Computed values

EAM (force field) gives the (101) facet of Ta-Mo compound Ta8Mo in #139 (film thickness 12.3 Å) a surface energy σ of 2.44 J m-2.
DFT-LDA gives the (10-11) facet of strontium tantalum oxide (SrTa2O6) in #162 (film thickness 10.4 Å) an ionization potential of 7.43 eV.
r2SCAN+rVV10 gives Mg replacing Al in Ti-Al compound Ti3Al in #194 (1 out of 6) a ΔE_sub of 1.97 eV.
DFT (PBEsol) predicts that Pt2MoSiGe2 in #26 has a near-Fermi-level density of states (DOS, window half-width ≈ 0.4 eV) of 0.242 states/eV per atom, a Voigt–Reuss–Hill shear modulus of 86.22 GPa, an aggregate Young's modulus Y (VRH) of 225.1 GPa, a Poisson's ratio (Voigt–Reuss–Hill average) of 0.305, a longitudinal sound speed in the polycrystalline material of 5.085 km s⁻¹ and a S-wave velocity of the polycrystalline material of 2.691 km s⁻¹.
N12-SX predicts that a neutral vacant Se site (site 2 of 3) in AgCsPSe3 in #14 (24-atom host supercell) has a calculated largest spacing between adjacent energy levels near the Fermi level of 2.650 eV and a calculated energy of the lowest unoccupied state relative to the highest occupied state of 2.650 eV. When undoped AgCsPSe3 (P21/c) is measured, the band gap is 2.55 eV (powder, 295 K, diffuse reflectance).
r2SCAN meta-GGA predicts that Ag substituting for Be in zinc-blende BeSe in F-43m (1 in 27) has a unit cell dimension a of 5.193 Å, an average distance from the impurity site to the 4 nearest atoms of 2.502 Å and a relative change in mean atomic volume of 1.738 %.
MS-PBEl gives Pb replacing In in indium gallium sulfide (InGaS3) in #169 (1 out of 6) (remark: doubtful: it includes the strain energy of another functional's geometry) a ΔE_sub of 1.39 eV.
WC predicts that Zr3TiPt4Pd8 in I4/mmm (remark: doubtful: the average over energy may be far from the value at the Fermi level itself, and can even change the other way) has a near-Fermi-level density of states (DOS, window half-width ≈ 0.4 eV) of 0.530 states/eV per atom.